Mg<sub>2</sub>SeTe [P3m1, trigonal], (0001) in-plane biaxial strain of -1.5% | CHGNet 0.3.0 (machine-learned potential) | volume: 30.2 Å³ per atom
BaBi [P-6m2, hexagonal] | DFT-LDA | volume: 42.6 Å³ per atom
RbCdClBr<sub>2</sub> [P2<sub>1</sub>/m, monoclinic], (001) in-plane biaxial strain of -1.5% | DFT-LDA | volume: 29.2 Å³ per atom
wurtzite zinc sulfide | r2SCAN meta-GGA | volume: 19.6 Å³ per atom [lab value: volume 19.81 Å³/atom (diffraction)]
BeCdO2 [I-42d], at 1.5 GPa | PET-MAD-S 1.6 (machine-learned potential) | volume: 10.2 Å³ per atom
GaAl3P3Sb [Amm2] | SOGGA | volume: 22.2 Å³ per atom
BaSrTiTe4 [P21/m] | HSE06 hybrid DFT | volume: 37.3 Å³ per atom
Ag<sub>2</sub>CdSnSeS<sub>3</sub> [Pm, monoclinic] | HISS (remark: doubtful: this method may have relaxed the cell to another structure than the given one) | volume: 26.2 Å³ per atom
LaCu<sub>2</sub>Ge<sub>2</sub> [I4/mmm, tetragonal] | r2SCAN meta-GGA | volume: 18.1 Å³ per atom
Ba<sub>2</sub>Bi<sub>3</sub> [C2/m, monoclinic] | HSE06 hybrid DFT | volume: 38.9 Å³ per atom [lab value: Ba2Bi3 (Immm): volume 38.43 Å³/atom (293 K, diffraction)]
Hf2InAlC [P4/mmm] | r2SCAN meta-GGA | volume: 16.9 Å³ per atom
ZnAlInO<sub>4</sub> [Imma, orthorhombic] | SevenNet-0 (machine-learned potential) | volume: 11.5 Å³ per atom
Eu2Pd3 [Immm] | MACE-MPA-0 (machine-learned potential) | volume: 23.2 Å³ per atom
MoSSe [Cm], +2.25% biaxial strain in the (100) plane | CHGNet 0.3.0+D3(BJ) (machine-learned potential) | volume: 18.9 Å³ per atom
CsZn2 [Imma] | DFT-LDA | volume: 33.5 Å³ per atom
CdZn5STe3Se2 [Cm] | PET-OMAD-S (machine-learned potential) | volume: 25.4 Å³ per atom